Na3Ca3AlP4 (P63mc): theory against experiment

Lattice constant a: calculated: DFT (r2SCAN) 9.158 Å | experiment: 9.165 Å (200 K, diffraction)
Lattice constant c: calculated: DFT (r2SCAN) 7.023 Å | experiment: 7.027 Å (200 K, diffraction)
Volume: calculated: DFT (r2SCAN) 23.19 Å³/atom | experiment: 23.24 Å³/atom (200 K, diffraction)